Calculated properties

crystal & space group & case & theory & remark & static dielectric constant & observed \\
\hline
monoclinic B$_{2}$AsP & Cm & - & PBEsol & - & 9.7 & - \\
rhombohedral CuBa$_{2}$O$_{2}$F & R$\bar{3}$m & +2% biaxial strain parallel to (0001) & PBEsol & - & 13.6 & - \\
HfZrGe2O8 & Cm & at 15 GPa & r²SCAN & - & 11.0 & - \\
monoclinic CaSF & C2/m & - & PBEsol & doubtful: it relaxed to a cell whose proportions differ from the given one's by over 8% & 9.1 & - \\
orthorhombic ordered Cd$_{0.25}$Zn$_{0.75}$S & Amm2 & -1.6% biaxial strain parallel to (001) & r²SCAN & - & 8.7 & - \\
rhombohedral WK$_{3}$O$_{3}$F$_{3}$ & R3 & - & r²SCAN & - & 6.7 & - \\
orthorhombic SnCa$_{3}$F$_{2}$ & Cmcm & +1.6% biaxial strain parallel to (001) & r2SCAN+D3(BJ) & - & 21.5 & - \\
monoclinic AgYSSe & P2$_{1}$ & - & PBEsol & doubtful & 18.2 & - \\
tetragonal CaLi$_{2}$OTe & P4/mmm & - & PBEsol & - & 23.8 & - \\
monoclinic CaK$_{2}$Cl$_{4}$ & C2/m & - & r²SCAN & - & 6.2 & - \\
Ga2BP3 & Cmc21 & -0.75% uniaxial strain along [010] & PBEsol & - & 12.3 & - \\
tetragonal In$_{2}$Te$_{5}$ & I4/m & -4.5% biaxial strain parallel to (001), zero out-of-plane strain & PBEsol & doubtful & 30.9 & - \\
monoclinic BeMg$_{2}$S$_{3}$ & Cc & under +1.5% shear between [010] and [001] & r²SCAN & - & 6.9 & - \\
trigonal Cd$_{2}$MgS$_{3}$ & P3m1 & -2% biaxial strain parallel to (0001) & r²SCAN & - & 7.8 & - \\
tetragonal Ag$_{2}$CaSiS$_{4}$ & I$\bar{4}$2m & - & PBEsol & - & 9.6 & - \\
rhombohedral TaKF$_{6}$ & R$\bar{3}$m & - & PBEsol & - & 10.0 & - \\
LaTaN2O & Pmc21 & - & PBEsol & - & 89.1 & LaTaN2O (alloy, C2/m): static permittivity 200 \\
rhombohedral Lu$_{2}$C$_{3}$N$_{6}$ & R32 & +2.25% biaxial strain parallel to (10$\bar{1}$0), zero out-of-plane strain & r²SCAN & - & 9.3 & - \\
Mg2SeTe & P4/mmm & - & PBEsol & doubtful & 48.7 & - \\
CdAlSbTe & R3m & - & r²SCAN & - & 11.4 & - \\
BaSrHf2O6 & R3 & +2.25% shear strain between [0001] and [11-20] & PBEsol & - & 13.9 & - \\
monoclinic Cd$_{2}$KCsOSe$_{2}$ & Cm & - & r2SCAN+D3(BJ) & - & 10.5 & - \\
rhombohedral SnInScSrO$_{6}$ & R3 & - & r2SCAN+D3(BJ)-ATM & - & 12.7 & - \\
rhombohedral ZnCd$_{2}$BeS$_{4}$ & R3m & [11$\bar{2}$0] axis strained uniaxially by +2.4% & r²SCAN & - & 9.8 & - \\
monoclinic Ba$_{2}$CN$_{2}$BrCl & Cm & - & PBEsol & - & 8.2 & - \\
cubic Ga$_{2}$CaO$_{4}$ & Fd$\bar{3}$m & - & PBEsol & - & 11.6 & Ga2CaO4 (phase not stated): static permittivity 10.6 (ceramic, microwave frequency, sintered at 1275 C) \\
hexagonal LuCsO$_{2}$ & P6$_{3}$/mmc & - & PBEsol & - & 17.7 & - \\
orthorhombic ordered In$_{0.5}$Ga$_{0.5}$P & Cmmm & - & N12 & - & 11.4 & - \\
triclinic Au$_{2}$SbAsS$_{4}$ & P1 & -1% biaxial strain parallel to (010) & PBEsol & doubtful & 21.0 & - \\
rhombohedral Zn$_{4}$MgS$_{4}$Se & R3m & - & r²SCAN & - & 8.3 & - \\
cubic VScBa$_{2}$O$_{6}$ & Fm$\bar{3}$m & - & PBEsol & - & 218.4 & - \\
tetragonal BiBaO$_{2}$I & I4mm & under +4.5% shear between [100] and [001] & r²SCAN & - & 25.6 & - \\